DFT results

Mg2Pb3S3Se2 (No. 44), at p = 6 GPa by PBEsol => average volume per atom 21.8 Å³ per atom
TaVSi6C8 (Pm), -3% uniaxial strain along [100] by r²SCAN => average volume per atom 10.8 Å³ per atom
BiCoGaInLa (No. 2), ordered Pmmm structure by PET-OMat-S (machine-learned potential) => average volume per atom 24.7 Å³ per atom
C4H10O (P1), at 3 GPa by r2SCAN+D3(BJ) => average volume per atom 6.3 Å³ per atom [measured: C4H10O (P1) at ambient pressure: volume 7.99 Å³/atom (110 K, diffraction)]
InNSc2Y (No. 123), (100)-plane biaxial strain: +1.5% by r²SCAN => average volume per atom 19.8 Å³ per atom
GaIn5Te8 (No. 82) by PET-MAD-S 1.6 (machine-learned potential) => average volume per atom 33.0 Å³ per atom
As4Ca2Co3 (No. 99) by mBEEF => average volume per atom 17.2 Å³ per atom
Y4Zn2Al (R-3m) by MACE-MPA-0 (machine-learned potential) => average volume per atom 25.3 Å³ per atom